DFT results

DFT (PBEsol) run on Ba3SrS4 (Pm-3m) finished: volume = 30.7 Å³/atom
DFT (PBE) run on FeSi-type CoSi finished: volume = 10.8 Å³/atom
DFT-LDA run on ZnHg2Te3 (I-4m2) finished: volume = 31.3 Å³/atom
SCC-DFTB (tight binding) run on fcc Ag finished: volume = 19.3 Å³/atom; vs lab value: volume = 16.87 Å³/atom (diffraction)